Simulation summary

compound & symmetry & system & functional & result & measured \\
\hline
cesium thallium chloride (Cs4TlCl5) & I4, tetragonal & - & SevenNet-l3i5+D3(BJ) (machine-learned potential) & shear modulus (Hill average) 5.20 GPa; Young's modulus (Hill average) 13.57 GPa; elastic constant C11 28.24 GPa; elastic constant C12 6.44 GPa; elastic constant C13 1.55 GPa; elastic constant C33 28.58 GPa & - \\
In3AlP3Sb & Cm & - & SevenNet-l3i5 (machine-learned potential) & bulk modulus 56 GPa & - \\
MoP & P63/mmc & - & HSE06 & density of states within about 0.2 eV of the Fermi level 0.325 states/eV per atom; mean Fermi velocity 7.795 10⁵ m/s & - \\
Zn3PBrI2 & Pm, monoclinic & - & LDA & theoretical smallest direct gap 1.706 eV & - \\
sodium iridium sulfide (NaIrS2) & R-3m, rhombohedral & - & PET-MAD-S 1.6+D3(BJ) (machine-learned potential) & shear modulus (Hill average) 42.36 GPa; Young's modulus (Hill average) 106.9 GPa; elastic constant C11 170.8 GPa; elastic constant C12 53.12 GPa; elastic constant C13 44.57 GPa; elastic constant C33 86.10 GPa & - \\
Pd-In-Sn compound PdInSn & Ima2, orthorhombic & - & PET-OMat-S (machine-learned potential) & lowest optical phonon at the zone centre (negative if imaginary) 65.42 cm⁻¹ & - \\
In2Ga2N3Sb & R3m, rhombohedral & under an applied pressure of 4 GPa & r2SCAN & volume 16.8 Å³/atom & - \\
titanium tantalum silicide (Ti3TaSi2) & Cmmm, orthorhombic & - & SCAN & density of states within about 0.2 eV of the Fermi level 0.743 states/eV per atom & - \\
Rh-Ni-Cu compound RhNiCu2 & Pmm2, orthorhombic & - & PET-OMat-S (machine-learned potential) & volume 12.2 Å³/atom & - \\
Sn3S4Se2 & C2/m, monoclinic & -4.5% strain applied along the [010] axis & r2SCAN+D3(BJ) & volume 23.7 Å³/atom & - \\
VRh2Sn & I4/mmm & - & optPBE-vdW & volume 15.5 Å³/atom & volume 15.04 Å³/atom (diffraction) \\
barium tin sulfide (Ba2SnS4) & Ama2, orthorhombic & - & HSE06 & electron effective mass 0.48 m_e & - \\